Calculations on Ge, doped with 10^20.22 cm⁻³ Ga and 10^20.3 cm⁻³ Sn, grown at 900 °C with VASP (PBEsol with hybrid band edges) (remark: in holes, at the solubility limit) yield a common logarithm of the doping limit per cubic centimetre of 20.67.
With our DFT code (PBEsol), we obtain for Si: the Si(001) surface with 1 P and 1 H added, structure a58c25 an energy referenced to the starting point of -0.03 eV.
With VASP (PBE, half hole), we obtain for Cl–Si(O)–CH2–Si–OH dimers (ε = +1.2%) a Si(2p) core-electron binding energy shift at the right atom of 0.82 eV.
Calculations on Na7AuSc6O14 (sodium gold scandium oxide) (P-1) with r²SCAN, at 300 K with vibrations yield an equilibrium volume at 300 K (r2SCAN + phonons) of 12.05 Å3/atom.
With PBE, we obtain for intermetallic Cs2Pt2Pb (Immm) a magnetic moment of 0.00 Bohr magnetons per atom.
Calculations on Pt3P2 (Pccn) with r2SCAN yield a magnetic moment of 0.00 Bohr magnetons per atom.
With r2SCAN, we obtain for TmNi2P2 (thulium nickel phosphide) (I4/mmm) a cell volume per atom of 13.6 Å3/atom.
Calculations on SiO2: α-quartz with 1 F, 2 Ge and 2 O added, and 2 Si removed, in charge state −1, structure e55987 with our DFT code (PBEsol) yield an energy referenced to the starting point of -1.06 eV.
Calculations on Li2PbCl6 (lithium lead chloride) (C2) with r²SCAN+rVV10 yield a cell volume per atom of 23.4 Å3/atom.
With HSE06, we obtain for BaCa4Te5 (R-3m) a calculated lowest direct bandgap of 3.01 eV.
With PBE, we obtain for the (001) face of intermetallic V9Pt (P4/mmm) a surface energy γ of 2.17 J/m^2.
Calculations on the (210) face of B2 LaTl with PBE yield a surface energy γ of 0.81 J/m^2.
Calculations on silicon (dopant: gallium, concentration: 10^20 atoms/cm³, growth temperature: 650 °C) with our DFT code (r²SCAN) (remark: an upper limit) yield a log₁₀ of the charge carried by compensating defects in e per cm³ of 12.
With r2SCAN, we obtain for K4OBr2 (I4/mmm) a cell volume per atom of 31.4 Å3/atom. When it is measured, the volume is 31.25 Å³/atom (diffraction).
Calculations on Na2Cd(CO3)2 (R-3) with r2SCAN yield a hydrogenic donor ionization energy E_D of 255.50 meV, an orbit radius of a donor electron in the hydrogenic model of 4.2 Å and a static dielectric constant for point-charge screening of 7.6.
With our DFT code (LDA), we obtain for CoSi2 on Si, type B, 1/3 B in plane 0, doped to 1.95 × 10²⁰ cm⁻³ a work of separation W_sep of 3.35 J/m^2, a depth of the electron chemical potential in the slab's own bands of 0.00 eV, a log₁₀ ρ_c,n of -8.58 Ω cm² and a log10 of ρ_c for the p-type contact of -8.99 Ω cm².
Calculations on Rh4H3 (rhodium hydride) (Pm-3m) with r²SCAN+rVV10 yield an enthalpy of formation of 0.06 eV per atom.
Calculations on Cu: the Cu(111) surface with 1 F and 2 S added, structure 5dc4fc with our DFT code (PBEsol) yield an energy referenced to the starting point of -0.90 eV.
Calculations on Si4O7Br2 (C2) with r2SCAN yield a density ρ of 2.38 g/cm^3, an energy above the convex hull of competing phases of 15 meV/atom and an atomization energy per atom of 5.77 eV per atom.
Calculations on gamma-BiB3O6 with r2SCAN yield a cell volume per atom of 9.1 Å3/atom. When BiB3O6 (C2) is measured, the volume is 11.13 Å³/atom (diffraction).
With r2SCAN, we obtain for Mg2Zr5N8 (magnesium zirconium nitride) (Immm) a magnetic moment of 0.00 Bohr magnetons per atom.
Calculations on Ge(tBu)Cl2(NMe2), 200 °C with B3LYP-D3(BJ) saddle energies with OrbMol vibrations in transition-state theory yield a log₁₀ of the selectivity S for oxide of 2.19.
Calculations on a neutral N vacancy in θ-TaN (P-6m2) (N-rich) with r2SCAN yield a formation enthalpy of 5.26 eV.
With PBEsol, we obtain for cubic Na2WO4 a density ρ of 5.16 g/cm^3.
Calculations on ordered Zr0.5Ti0.5N (R-3m) with r2SCAN yield a density ρ of 6.43 g/cm^3, an energy above the convex hull of competing phases of 52 meV/atom, an atomization energy per atom of 6.88 eV per atom and a N(E_F) of 0.39 per eV per atom.
With drift-diffusion with the PBEsol/HSE06 barrier, we obtain for ZrN on 2.3 nm HfO2 and 0.7 nm SiO2, cap plane with 2 Al, oxygen plane with 3 vacant, contact plane with 4 vacant, second plane with 3 O a Vth of 0.0492 V.
Calculations on NbP (Fm-3m) with r²SCAN+rVV10 yield an enthalpy of formation of -0.72 eV per atom.
With r²SCAN+rVV10, we obtain for BeAlB (beryllium aluminum boride) (F-43m) an enthalpy of formation of -0.09 eV per atom.
With rev-vdW-DF2, we obtain for ordered BSe0.5S0.5 (P2/m) a cell volume per atom of 15.0 Å3/atom.
Calculations on cubic perovskite SrTaO3 (Pm-3m) with r2SCAN yield a cell volume per atom of 13.1 Å3/atom.
With r2SCAN, we obtain for Y2ZrSe5 (yttrium zirconium selenide) (Pnma) an enthalpy of formation of -1.92 eV per atom.
Calculations on H/OH-functionalized (111) diamond (H:OH = 2:1, ε = +1%) with our DFT code (LDA) yield a reaction energy for surface grafting of 0.259 eV per site and an ionisation energy of 4.17 eV.